Simulation summary

SevenNet-l3i5 (machine-learned potential) run on Ti5W4Al (space group P4/mmm) finished: C44 = 52.10 GPa, Hill-averaged Poisson ratio = 0.378, longitudinal acoustic velocity (polycrystalline average) = 4.728 km s⁻¹, polycrystalline shear wave velocity = 2.091 km s⁻¹, elastic Debye temperature θ_D = 278.7 K
OFR2 run on HfPo (space group Fm-3m) finished: density of states within about 0.2 eV of the Fermi energy = 1.054 states/eV per atom, relative energy E_rel vs. the NiAs-type polymorph = 443.5 meV atom⁻¹
DFT (r2SCAN) run on ScGa2AlN4 (space group Pm), +2.25% shear strain between [100] and [010] finished: calculated E_g = 3.17 eV
MACE-MPA-0 (machine-learned potential) run on CaCo2Sn7 (space group I4/mmm) (remark: without LO-TO splitting) finished: highest optical phonon frequency at Γ = 186 1/cm
DFT (r2SCAN) run on MgLuNi2P2 (space group P-3m1), at the lattice parameters of MgLaNi2P2 finished: calculated E_g = 0.00 eV
HISS run on NdAlSi2 (space group P-3m1), +2.4% biaxial strain in the (0001) plane, other dimensions held finished: total magnetic moment per atom = 0.78 μ_B/atom
TPSS run on Sr2BiTaO6 (space group Fm-3m), at the lattice parameters of Ba2BiTaO6 finished: conduction-band effective mass = 0.55 m_e
DFT (PBEsol) run on C4H7BrAtNS2 (space group Cc) (remark: doubtful: the cell isn't fully relaxed) finished: atomic volume = 14.7 Å^3/atom
evGW@r²SCAN run on ordered Bi2Te2Se0.5S0.5 (space group P2/m) finished: calculated minimum direct band gap = 0.701 eV
DFT (r2SCAN) run on Ti2TaMoC3 (space group P-1), +1% equibiaxial strain in (010) finished: unit-cell parameter a = 5.382 Å, b-axis lattice constant = 6.145 Å, lattice constant c = 6.217 Å, ρ_calc = 8.138 g/cm3, mean nearest-neighbor separation = 2.111 Å, minimum first-shell distance around C = 2.096 Å
DFT (r2SCAN) run on Ga4C3 (space group R-3m) finished: atomic volume = 12.4 Å^3/atom
DFT (r2SCAN) run on Si3Ge4 (space group C2/m), under 2 GPa pressure finished: harmonic average of the effective mass of holes over crystal directions = 0.154 m_e
hybrid DFT (HSE06) run on NiGe (space group P213) finished: density of states within about 0.2 eV of the Fermi energy = 0.188 states/eV per atom
MVS run on FeCoNi2 (space group Imm2) finished: density of states within about 0.2 eV of the Fermi energy = 0.848 states/eV per atom, average v_F = 3.330 10⁵ m/s, spin polarization ratio near the Fermi energy = -71.53 %, maximum site-projected spin moment = 2.881 Bohr magnetons
DFT (PBEsol) run on V2CoIrSi2 (space group P-4m2), +2% uniaxial strain along [110], other dimensions held finished: strain-induced change in total energy = 5.117 meV atom⁻¹, uniaxial stress (tension positive) = 5.773 GPa
hybrid DFT (HSE06) run on In2Ti2O7 (space group C2/m) finished: unit-cell parameter a = 6.471 Å, b-axis lattice constant = 9.079 Å, lattice constant c = 5.204 Å, ρ_calc = 4.835 g/cm3, mean nearest-neighbor separation = 1.877 Å, conventional unit cell angle β = 100.7 degrees
DFT (r2SCAN) run on Au5CoCu4Bi2 (space group Cm), on the lattice of Ni5CoCu4Bi2 (remark: doubtful: it relaxed to a cell whose proportions differ from the given one's by over 8%) finished: density of states within about 0.4 eV of the Fermi energy = 0.292 states/eV per atom, spin polarization ratio near the Fermi energy = -18.23 %, maximum site-projected spin moment = 1.523 Bohr magnetons
DFT (r2SCAN) run on Ta2P (space group Pnma) finished: density of states within about 0.4 eV of the Fermi energy = 0.519 states/eV per atom
BEEF-vdW run on Ir3PbB (space group R-3m) finished: density of states within about 0.2 eV of the Fermi energy = 0.341 states/eV per atom
HSE06+D3(BJ) run on C7H5IO2 (space group P21), at 3 GPa finished: atomic volume = 10.1 Å^3/atom; vs experiment: C7H5IO2 (P21) at ambient pressure: volume = 11.98 Å³/atom (153 K, diffraction)
GAM run on AgLiCdSiS4 (space group I-4) finished: calculated E_g = 1.90 eV
HISS run on Sr2RuZnO6 (space group I4/m) finished: atomic volume = 12.0 Å^3/atom
Stillinger-Weber (force field) run on Hg5ZnSe3Te3 (space group P3m1) finished: atomic volume = 29.9 Å^3/atom
r²SCAN+D3(BJ)+SOC run on Au4CuBi4 (space group I-42m), under 4 GPa pressure finished: density of states within about 0.2 eV of the Fermi energy = 0.419 states/eV per atom
hybrid DFT (HSE06) run on Ga7As4Sb3 (space group R3) finished: enthalpy of formation = -0.36 eV/atom
RPA@r²SCAN run on Pb2MoWO8 (space group I-4) finished: enthalpy of formation = -1.92 eV/atom
PET-OMat-S (machine-learned potential) run on In2AlN2As (space group P3m1), +2% biaxial strain in the (0001) plane finished: strain-induced change in total energy = 6.081 meV atom⁻¹, average in-plane stress (tensile positive) = 2.737 GPa
SevenNet-l3i5 (machine-learned potential) run on NaYSSe (space group R3m) finished: incompressibility = 41 GPa
r²SCAN+D3(BJ) run on Sb2Te3 (space group R-3m), +0.75% biaxial strain in the (10-10) plane finished: density of states within about 0.2 eV of the Fermi energy = 0.258 states/eV per atom, strain-induced change in total energy = 0.369 meV atom⁻¹, average in-plane stress (tensile positive) = 0.345 GPa
vdW-DF-C09 run on cubic SrTiO3, sheared by +3% between the [001] and [110] axes finished: conduction-band effective mass = 0.54 m_e; vs experiment: SrTiO3 (Pm-3m): electron mass = 1.5 mₑ (a cyclotron mass, at a low temperature, by quantum oscillations, on electron-doped single crystals)
DFT (PBEsol) run on PbSn4S5 (space group R-3m), +2.4% axial strain along [0001] at fixed cross-section finished: mean nearest-neighbor separation = 2.901 Å, minimum first-shell distance around Sn = 2.890 Å, largest Sn–ligand distance in the first coordination shell = 2.901 Å
DFT (PBEsol) run on SrCa2WN4 (space group Pmn21) (remark: doubtful) finished: harmonic average of the effective mass of holes over crystal directions = 1.691 m_e